Calculated properties

K2AgBi (Cmcm, No. 63), neutral vacant Bi site, 32-atom supercell | rSCAN (remark: doubtful) | net spin moment of the cell: 0.251 μB | largest spin moment on one atom: 0.007 μB
MgCdZn2Te4 (P-4m2, No. 115), neutral Cd antisite on the Te site (next to 2 Cd and 2 Zn), 32 atoms per supercell, pure elements as reference | r²SCAN (remark: doubtful: it includes the strain energy of another functional's geometry) | defect formation energy: 3.48 eV
TaNbTe8 (P422, No. 89), (100) surface plane, film thickness 13.3 Å | PET-MAD-S 1.6 (machine-learned potential) | surface energy: 0.06 J/m²
Mg4Se3Te (P3m1, No. 156), neutral vacant Te site, 32-atom supercell | HSE06@PBE | computed widest gap near the Fermi level: 1.797 eV | computed gap between filled and empty levels: 1.797 eV
Cd3ZnSe3S (Pm, No. 6) | PBE | bulk modulus: 49 GPa
anti-NiAs-type niobium nitride | r²SCAN | volume: 10.7 Å³ per atom [experiment: volume 10.55 Å³/atom (diffraction)]
HfZrGe2O8 (I-4, No. 82) | HSE06@PBE | computed band gap: 5.98 eV
zinc-blende InP (F-43m), (110) surface, 6.3 Å film | HSE06@PBE | ionization potential: 5.62 eV [experiment: ionisation energy 5.69 eV (zincblende, (110) face, 300 K, photoemission)]
In2GaAlO6 (P-6m2, No. 187) | RPBE | computed widest gap near the Fermi level: 1.956 eV | computed gap between filled and empty levels: 1.956 eV
TiZr2NbO8 (Pmmm, No. 47) | PBEsol (remark: doubtful) | density of states within about 0.4 eV of the Fermi level: 0.303 states/eV per atom | spin polarisation near the Fermi level: 25.27 %
stannous fluoride (P4_12_12, No. 92) | SevenNet-0 (machine-learned potential) | volume: 19.3 Å³ per atom [experiment: SnF2 (P212121): volume 18.11 Å³/atom (diffraction)]
Zr2SnPtSe8, ultrathin sheet | HSE06 | electron affinity: 4.93 eV
C54 TiSi2 (Fddd), (001) surface, 8.5 Å film | PBE (remark: doubtful: it includes the strain energy of another functional's geometry) | surface energy: 1.89 J/m²
MgCd3O4 (Amm2, No. 38) | PBEsol | energy of formation: -1.41 eV per atom
chalcopyrite silver indium selenide, (110) surface plane, film thickness 6.4 Å | LDA | surface energy: 0.42 J/m²
Li3Ga2 (R-3m, No. 166), Ga-site Sn, on 1 of 14 sublattice sites | PBE (remark: doubtful: it includes the strain energy of another functional's geometry) | substitution energy: 0.02 eV
InGaPAs (R3m), neutral Ga vacancy, 28-atom cell, from the pure elements | AM05 (remark: doubtful: it includes the strain energy of another functional's geometry) | defect formation energy: 3.86 eV
Ta3NbO10 (Pm) | PBEsol | volume: 17.4 Å³ per atom
lithium metagermanate (Cmc2_1, No. 36), (100) surface plane, film thickness 4.8 Å | PBEsol | electron affinity: 2.38 eV
TaNbW2Mo2 (Amm2, No. 38) | SevenNet-l3i5 (machine-learned potential) (remark: without LO-TO splitting) | top optical phonon: 210 cm⁻¹
Sn3Ge2Si (P3m1, No. 156), (11-20) surface plane, H-capped slab of thickness 4.3 Å | PBEsol | ionization potential: 4.97 eV
SrAgAs (P6_3/mmc, No. 194), (11-20) surface plane, film thickness 6.7 Å | PBE | work function: 4.07 eV
SnGeSi10 (Cm, No. 8), neutral Ge interstitial, 36 atoms per supercell, pure elements as reference | MACE-MPA-0 (machine-learned potential) | defect formation energy: 2.82 eV
anosovite-type tantalum(V) nitride, (001) surface plane, film thickness 5.1 Å | PBEsol | mean distance to the nearest neighbour: 1.928 Å | distance between the film's outermost nuclei: 4.082 Å | shortest distance between two atoms: 1.872 Å